{"compound": "In2N5Sc2Y", "space_group": "Immm", "method": "SevenNet-0 (machine-learned potential)", "volume [Å³ per atom]": 12.8}
{"compound": "Mg2P2Pb", "space_group": "P-4m2", "method": "PBE", "volume [Å³ per atom]": 22.3}
{"compound": "TaGa3", "space_group": "I4/mmm", "experiment": "volume = 16.05 Å³/atom (diffraction)", "method": "LDA", "volume [Å³ per atom]": 15.1}
{"compound": "InGaSeTe", "space_group": "R3m", "method": "PBE+D3(BJ)", "volume [Å³ per atom]": 29.2}
{"compound": "Bi2Pd", "space_group": "I4/mmm", "experiment": "volume = 24.46 Å³/atom (diffraction)", "method": "PBE", "volume [Å³ per atom]": 25.5}
{"compound": "BiClF2", "space_group": "P4/mmm", "method": "PBE", "volume [Å³ per atom]": 28.8}
{"compound": "AsH5O10P2", "space_group": "P-1", "method": "r²SCAN+D3(BJ)", "volume [Å³ per atom]": 9.4}
{"compound": "AlGaPSb", "space_group": "R3m", "method": "PET-OMAD-S (machine-learned potential)", "volume [Å³ per atom]": 24.4}